formula  space group  system  theory  remark  result
Ag$_{2}$BeSiSe$_{4}$  Pc  -  r²SCAN  -  mean atomic volume 22.5 Å^3/atom
Ag$_{4}$Cu$_{8}$WP$_{3}$S$_{16}$  Cm  -  r²SCAN  -  mean atomic volume 18.8 Å^3/atom
ZnHf$_{6}$N$_{3}$  P2$_{1}$/m  (100) surface plane  r²SCAN  -  workfunction 3.82 eV
Zn$_{15}$TcO$_{16}$  Cm  -  r²SCAN  -  mean atomic volume 12.0 Å^3/atom
NbPd$_{6}$Cd  P4/mmm  -  r²SCAN  -  shear modulus 73 GPa; Young's modulus 193 GPa
Hf$_{3}$ZnO  Cmcm  -  r2SCAN+rVV10  -  total magnetic moment per atom 0.00 μ_B/atom
Ti$_{3}$Ir$_{3}$Al$_{2}$  R3m  -  PBEsol  -  site magnetic moment (max.) 1.17 μ_B; μ$_{0M}$ 0.00 T; magnitude of the spin polarisation P at the Fermi energy 0.00 %; lowest energy among non-FM spin configurations, referenced to FM -26 meV per magnetic atom
orthorhombic perovskite PrInO$_{3}$  -  -  r²SCAN  -  high-frequency dielectric constant ε$_{∞}$ (r2SCAN) 4.43
Sr3CoGaO6  R-3c  no spin  r²SCAN  -  mean atomic volume 12.6 Å^3/atom
V$_{2}$AlN  P6$_{3}$/mmc  (10$\bar{1}$0) surface plane  r²SCAN  on (10−10), next to V  dissociation barrier of adsorbed H$_{2}$O (r2SCAN) 0.67 eV; r2SCAN TS energy for H$_{2}$O dissociation relative to the gas-phase molecule and clean surface -0.016 eV
CdZnTe$_{2}$  I$\bar{4}$2d  F in an interstitial position  r2SCAN+rVV10  -  change in cell volume induced by one extra fluorine atom 1.6 Å³; difference in total cell magnetic moment (with minus without one interstitial F atom) 0.00 μ_B
Ga2SiS  I-42d  -  HSE06  -  mean atomic volume 21.7 Å^3/atom
HgMoO$_{4}$  I4$_{1}$/a  (123) surface plane  r²SCAN  -  ionization potential (IP) 7.75 eV
BaAg2SiS4  I222  pH: 7  a Pourbaix diagram (r2SCAN, with tabulated energies of ions and oxides)  -  Gibbs free energy relative to the stable Pourbaix phases at 1.23 V and pH 7 4.34 eV atom⁻¹; mole fraction of constituent elements other than O and H leached or evolved as gas at 1.23 V, pH 7 100 %; volume ratio of oxygen-containing solid products to the parent phase at pH 7 and 1.23 V 0.0
CaCd$_{2}$  Imma  -  r²SCAN  -  mean atomic volume 26.1 Å^3/atom
Ta$_{4}$CN  C2/m  dilute limit of Mo doping  r²SCAN  -  E$_{sol}$(Mo_Ta) 0.60 eV; solution energy of Mo on the Ta site at saturation 0.66 eV; volume change per Mo atom substituting for Ta -1.7 Å³
La3GaO6  Cmc21  -  HSE06  -  calculated smallest valence-to-conduction band separation at the same k-point 5.65 eV; D$_{calc}$ 6.15 g/cm³; formation energy with respect to competing phases 2 meV atom⁻¹
LaNd$_{3}$Ga$_{4}$O$_{12}$  Pm  -  HSE06  4f levels left out  calculated bandgap 5.54 eV
Ag8Hg3Sn4ReSe16  P1, No. 1  -  r2SCAN+rVV10  -  D$_{calc}$ 6.51 g/cm³; formation energy with respect to competing phases 118 meV atom⁻¹; atomisation energy per atom 3.08 eV atom⁻¹
ScTi15N8  Imm2  -  r²SCAN  -  total magnetic moment per atom 0.00 μ_B/atom
YS2  C2/m  -  r²SCAN  -  calculated smallest valence-to-conduction band separation at the same k-point 2.45 eV
PrRhI  P4/nmm  -  r2SCAN+D4  -  B$_{0}$ 29 GPa
Ca$_{3}$Pd$_{4}$Si$_{4}$  Immm  -  r²SCAN  -  mean atomic volume 19.3 Å^3/atom
Cu$_{8}$C  Fm$\bar{3}$m  -  r²SCAN  -  E$_{f}$ 0.27 eV atom⁻¹